{"formula": "TiBiFe2O6", "sg": "R3", "xc": "GGA-PBEsol", "volume [Å³ per atom]": 11.3}
{"formula": "orthorhombic Ru7Pt3", "sg": "Amm2", "case": "uniaxial strain ∥ [001]: +1.2%", "xc": "PET-MAD-S 1.6 (machine-learned potential)", "volume [Å³ per atom]": 14.1}
{"formula": "zinc-blende hafnium carbide", "case": "uniaxial strain ∥ [111]: -1.2%", "xc": "GGA-PBEsol", "energy relative to the unstrained cell [meV/atom]": 0.984, "uniaxial stress, positive in tension [GPa]": -1.632}
{"formula": "hexagonal zirconium nitride", "sg": "P63/mmc", "xc": "revPBE", "remark": "doubtful", "mean Fermi velocity [10⁵ m/s]": 4.665}
{"formula": "orthorhombic Ge3HfO8", "sg": "Immm", "case": "uniaxial strain ∥ [010]: -0.75%", "xc": "GGA-PBE", "volume [Å³ per atom]": 10.6}
{"formula": "anatase-type tin dioxide", "xc": "GGA-PBEsol", "calculated band gap [eV]": 1.49, "measured": "SnO2 (P42/mnm): band gap 3.6 eV (300 K, optical)"}
{"formula": "InGaAl2AsSb3", "sg": "Pm", "case": "+2% uniaxial strain along [010]", "xc": "r²SCAN+rVV10", "calculated band gap [eV]": 0.43}
{"formula": "triclinic In2GaAl3P2N4", "sg": "P1", "case": "+3.6% (001) biaxial strain", "xc": "PET-OMat-S+D3(BJ) (machine-learned potential)", "energy relative to the unstrained cell [meV/atom]": 27.13, "mean in-plane stress, positive in tension [GPa]": 8.018}
{"formula": "Cs3Bi", "sg": "Fm-3m", "case": "at 2 GPa", "xc": "r²SCAN+D3(BJ)-ATM", "remark": "without LO-TO splitting", "highest zone-center phonon frequency [cm⁻¹]": 80}
{"formula": "A-type Lu2O3", "sg": "P-3m1", "xc": "GGA-PBEsol", "remark": "without LO-TO splitting", "highest zone-center phonon frequency [cm⁻¹]": 532, "measured": "Lu2O3 (Ia-3): highest zone-centre phonon 612 cm⁻¹ (Raman)"}
{"formula": "trigonal Cu2AlGaO4", "sg": "P-3m1", "xc": "GGA-PBEsol", "volume [Å³ per atom]": 10.4}
{"formula": "hawleyite (cadmium sulfide)", "case": "uniaxial strain ∥ [001]: +3%", "xc": "B3LYP", "calculated smallest direct gap [eV]": 2.317, "measured": "unstrained CdS (zincblende, F-43m): band gap 2.53 eV"}